According to rVV10, RuIr in P-6m2 (remark: doubtful: it includes the strain energy of another functional's geometry) has a formation energy of 0.00 eV per atom.
At the SevenNet-0 (machine-learned potential) level, CsRbSnBr6 in F-43m, #216 shows a formation energy of -1.37 eV per atom.
At the PBE level, zinc tin nitride in R3m, #160 shows a formation energy of 0.16 eV per atom.
At the MACE-MPA-0 (machine-learned potential) level, karrooite (MgTi2O5) in Cmcm shows a formation energy of -3.16 eV per atom. Experiment gives MgTi2O5 (Cmcm) a formation enthalpy of -2509 kJ/mol (298 K, NIST-JANAF thermochemical tables).
At the PBEsol level, YFeNiPt3 in P-6m2 shows a formation energy of -0.53 eV per atom.
According to LAK, a 2D sheet of AlIn4GaSe6 (remark: doubtful: it includes the strain energy of another functional's geometry) has a formation energy of -0.71 eV per atom.
At the PBE level, a sheet of Zr3Se4S2 (remark: doubtful: it includes the strain energy of another functional's geometry) shows a formation energy of -1.44 eV per atom.
At the r²SCAN level, B1 rubidium fluoride (remark: doubtful: it includes the strain energy of another functional's geometry) shows a formation energy of -2.87 eV per atom. In the lab, it shows a formation enthalpy of -549.1 kJ/mol (rock-salt, 298 K).